Simulation summary

We ran PET-OMAD-S (machine-learned potential) on Sb4As2SeS2 (P-1) (P-1 ordering) and found that its formation energy is -0.09 eV/atom. When ordered MoTaS1.5Te2.5 (P3m1) (in the Mo2V2S3Te5 lattice) is calculated with vdW-DF2, the net magnetic moment is 0.07 μB/atom. We ran r2SCAN+rVV10 on W4Mn3 (R-3m) and found that its density of states within about 0.2 eV of the Fermi level is 0.981 states/eV per atom, its spin polarisation near the Fermi level is 2.90 % and its largest spin moment on one atom is 2.937 μB. When Co2Pd7 (P-31m) is calculated with MACE-MPA-0 (machine-learned potential), the lowest optical phonon at the zone centre (negative if imaginary) is 74.12 cm⁻¹. When LiScPb2O6 (R3) is calculated with PBEsol, the elastic constant C33 is 151.6 GPa, the elastic constant C44 is 51.72 GPa, the Poisson's ratio (Hill average) is 0.285, the longitudinal speed of sound in a polycrystal is 4.819 km/s, the transverse speed of sound in a polycrystal is 2.642 km/s and the elastic Debye temperature is 377.2 K. We ran PBEsol on MoZrNbN2 (R3m) (in the HfZrNbN2 lattice) and found that its density of states within about 0.2 eV of the Fermi level is 0.459 states/eV per atom. We ran HSE06 on Rb2PbSe2 (Ibam) and found that its theoretical smallest direct gap is 2.085 eV and its hole mass (harmonic mean over directions) is 2.088 m_e. When Rh5Al3 (Cmmm) is calculated with HSE06, the theoretical band gap is 0.00 eV. We ran PBEsol+DMFT on MgZrPdZn (F-43m) and found that its largest lasting moment of a d shell in the paramagnet is 0.015 μB, its largest instantaneous moment of a d shell is 0.710 μB and its mass enhancement of the quasiparticles is 1.004. We ran HSE06 on Sr2Pd2TeSeO12 (C2) and found that its mean distance from the Sr site to its 6 nearest neighbours is 2.518 Å. We ran PET-OMat-S (machine-learned potential) on palladium silicide (Pd2Si) (Fm-3m) and found that its bulk modulus is 157 GPa. We ran HSE06@PBE on wurtzite ZnS (P63mc) and found that its theoretical smallest direct gap is 3.377 eV. As measured, ZnS (P63mc) has a band gap of 3.91 eV (2H, 2 K, gap at Gamma). We ran LDA on nickel disulfide (NiS2) (P6_3mc) (-3.6% strain along [11-20], no Poisson relaxation) and found that its density of states within about 0.2 eV of the Fermi level is 0.404 states/eV per atom. When ScInSi2O7 (Imma) (-3% (001) biaxial strain) is calculated with PBEsol, the mean electron effective mass is 0.49 m_e. We ran PBEsol+D3 on AgCuHgGeS4 (I-4) (remark: doubtful: it includes the strain energy of another functional's geometry) and found that its formation energy is -0.35 eV/atom. We ran r2SCAN on Y3Ga5O12 garnet and found that its shear modulus (Hill average) is 89.99 GPa, its Young's modulus (Hill average) is 230.6 GPa, its elastic constant C11 is 288.1 GPa, its elastic constant C12 is 119.3 GPa and its elastic constant C44 is 93.90 GPa. In the lab, it shows a shear modulus of 92 GPa (garnet, single crystal, average from measured elastic constants, Brillouin scattering), a Young's modulus of 235 GPa (garnet, single crystal, average from measured elastic constants, Brillouin scattering), a C11 of 290.3 GPa (garnet, single crystal, 300 K), a C12 of 117.3 GPa (ultrasonic velocities) and a C44 of 95.5 GPa (garnet).